First-principles data

We ran DFT (r2SCAN) on CoCuTi in #63 and found that its lattice constant a is 3.014 Å, its lattice constant b is 12.56 Å, its lattice constant c is 3.928 Å, its density is 7.608 g/cm³, its mean distance to the nearest neighbour is 2.485 Å and its mean distance from Co to its 10 nearest neighbours is 2.553 Å. When CsAuHgTeSe in Aem2 (1 + 1 superlattice) is calculated with hybrid DFT (HSE06) (remark: doubtful: two programs disagree under PBEsol), the lattice constant a is 6.958 Å. We ran DFT (r2SCAN) on NiAs-type IrSn and found that its lattice constant a is 3.997 Å, its lattice constant c is 5.636 Å, its density is 13.25 g/cm³, its mean distance to the nearest neighbour is 2.704 Å and its mean distance from Sn to its 6 nearest neighbours is 2.704 Å. When it is measured, a = 3.988, c = 5.567 Å (NiAs type). We ran hybrid DFT (HSE06) on Ge in P43212 and found that its lattice constant a is 5.932 Å, its lattice constant c is 7.071 Å, its density is 5.816 g/cm³, its mean distance to the nearest neighbour is 2.483 Å and its mean distance from Ge to its 4 nearest neighbours is 2.492 Å. When it is measured, a = 5.93, c = 6.98 Å (γ, tP12, metastable, decompressed from β-Ge) and the density is 5880 kg/m³, or 5.88 g/cm³ (γ, tP12, metastable, decompressed from high pressure). We ran hybrid DFT (HSE06) on CaPb₂Te₃ in #71 and found that its lattice constant a is 4.581 Å, its lattice constant b is 6.473 Å, its lattice constant c is 13.78 Å, its density is 6.807 g/cm³, its mean distance to the nearest neighbour is 3.223 Å and its mean distance from Te to its 6 nearest neighbours is 3.241 Å. When β-Cu₃Ti is calculated with DFT (r2SCAN), the lattice constant a is 4.270 Å, the lattice constant b is 5.387 Å, the lattice constant c is 4.383 Å, the density is 7.858 g/cm³, the mean distance to the nearest neighbour is 2.517 Å and the mean distance from Ti to its 12 nearest neighbours is 2.620 Å. We ran DFT (PBEsol) on AsAuEu in #194 and found that its lattice constant a is 4.416 Å, its lattice constant c is 7.972 Å, its density is 10.46 g/cm³, its mean distance to the nearest neighbour is 2.778 Å and its mean distance from Au to its 3 nearest neighbours is 2.549 Å. In the lab, it shows a = 4.445, c = 8.285 Å. We ran DFT (r2SCAN) on RuTa₅ in #12 and found that its lattice constant a is 10.33 Å, its lattice constant b is 3.247 Å, its lattice constant c is 6.504 Å, its density is 16.19 g/cm³, its mean distance to the nearest neighbour is 2.782 Å and its β of the conventional cell is 109.0 °.